Simulation summary

[PBE+D3(BJ)] monoclinic BiSbTe₃ in C2/m: average volume per atom = 32 Å³/atom
[DFT-PBE] cubic Y₄P₃S in Pm3̄m: average volume per atom = 22 Å³/atom
[DFT-PBE] trigonal PbZnO₂ in P3₁21: average volume per atom = 16 Å³/atom
[SevenNet-l3i5+D3(BJ) (machine-learned potential)] monoclinic ZrO2 in P21/c: average volume per atom = 12 Å³/atom; vs observed: volume = 11.88 Å³/atom (diffraction)